Computed values

At the r²SCAN level, Be$_{11}$Fe$_6$Y$_2$ (R$\bar{3}$m) (no spin) shows an energy of formation of 0.10 eV/atom.
According to r²SCAN+rVV10, Ga$_2$AuLa (Cmcm) (no spin) has an energy of formation of -0.74 eV/atom.
According to GGA-PBE, PdCsSb (P4/nmm) has an energy of formation of -0.42 eV/atom.
At the r²SCAN level, trisodium antimonate (P2/c) shows an energy of formation of -1.83 eV/atom. When Na3SbO4 (phase not stated) is measured, the formation enthalpy is -352 kcal/mol (298 K).
At the GGA-PBE level, WTaSi (Pnma) shows an energy of formation of -0.36 eV/atom.
At the GGA-PBE level, Ti5Ge3 (P63/mcm) shows an energy of formation of -0.70 eV/atom. In experiments on it, the formation enthalpy is -558.4 kJ/mol (powder, 298 K, Knudsen effusion mass spectrometry).
At the r²SCAN level, Ca3TlN (Pm-3m) shows an energy of formation of -0.76 eV/atom.
According to r²SCAN+U, MnCs$_3$SiO$_5$ (Pmc2$_1$) has an energy of formation of -2.23 eV/atom.
At the r²SCAN+rVV10 level, bismuth iron oxide (Pcca) shows an energy of formation of -1.53 eV/atom.
According to r²SCAN+D3, SiH$_3$ (P2$_1$/c) has an energy of formation of 0.02 eV/atom.
According to GGA-PBE, BiTi$_6$Sb (P$\bar{4}$m2) (no spin) has an energy of formation of -0.25 eV/atom.
According to r²SCANh, strontium zinc oxysulfide (I2$_1$2$_1$2$_1$) has an energy of formation of -1.83 eV/atom.
At the r²SCAN level, MnCs$_4$S$_4$ (P$\bar{1}$) shows an energy of formation of -1.19 eV/atom.
At the r²SCAN level, IrOF (Pmn2$_1$) shows an energy of formation of -0.93 eV/atom.
At the HSE level, BaGa2B2O7 (Cmcm) shows an energy of formation of -2.46 eV/atom.
At the r²SCAN level, AlCu$_3$Li$_2$ (P4/mmm) shows an energy of formation of -0.06 eV/atom.
At the r²SCAN+U level, V$_2$Ti$_2$K$_3$F$_{13}$ (I4/mmm) shows an energy of formation of -3.31 eV/atom.
According to GGA-PBE, AuCs$_2$Sb (Cmcm) has an energy of formation of -0.52 eV/atom.
At the r²SCANh level, AuLi$_2$Cl$_3$ (P2/c) shows an energy of formation of -1.49 eV/atom.
According to r²SCAN+rVV10, C15 Mg$_2$Gd has an energy of formation of -0.10 eV/atom.
At the HSE level, Ruddlesden-Popper Sr3Fe2O6 (I4/mmm) shows an energy of formation of -2.42 eV/atom. Measurements on Sr3Fe2O6 (I4/mmm) find a formation enthalpy of -684.6 kcal/mol (298 K).
At the r²SCAN+rVV10 level, KCaCl3 (Pm-3m) shows an energy of formation of -2.57 eV/atom. Measurements on KCaCl3 (orthorhombic, Pnma) find a formation enthalpy of -1244.3 kJ/mol (298 K).
At the r²SCAN level, AlBe$_2$Ti$_2$ (Cmmm) shows an energy of formation of -0.32 eV/atom.
According to r²SCAN+rVV10, SrNaSb (Pnma) has an energy of formation of -1.02 eV/atom.
At the GGA-PBE level, caesium iodide (P$\bar{6}$m2) shows an energy of formation of -1.41 eV/atom. Experimentally, CsI (Pm-3m) has a formation enthalpy of -337 kJ/mol (298 K).
According to r²SCAN+rVV10, RbCs$_3$O$_2$ (R3m) has an energy of formation of -1.16 eV/atom.
According to r²SCAN+U, AlFeBO$_4$ (Pnma) has an energy of formation of -2.62 eV/atom.
According to r²SCAN+U+rVV10, CoLi$_2$Cl$_4$ (Cmmm) has an energy of formation of -1.64 eV/atom.
According to r²SCAN, AgCsCl$_2$ (Pna2$_1$) has an energy of formation of -1.43 eV/atom.
According to r²SCAN, TcCsH$_8$ (P2/m) has an energy of formation of -0.11 eV/atom.
According to r²SCAN, Mg2S5 (Pc) has an energy of formation of -0.76 eV/atom.
At the r²SCAN+rVV10 level, Al2CrSe2S2 (C2/m) shows an energy of formation of -0.98 eV/atom.